Q: What does HSE06 hybrid DFT give for the gallium aluminum nitride GaAl₂N₃ (P3m1) (-3% uniaxial strain along [0001], other dimensions held)?
A: The calculated band gap is 4.37 eV.
In the lab, GaAl2N3 (alloy, P63mc) shows a band gap of 4.87 eV (film, optical transmittance and reflectance).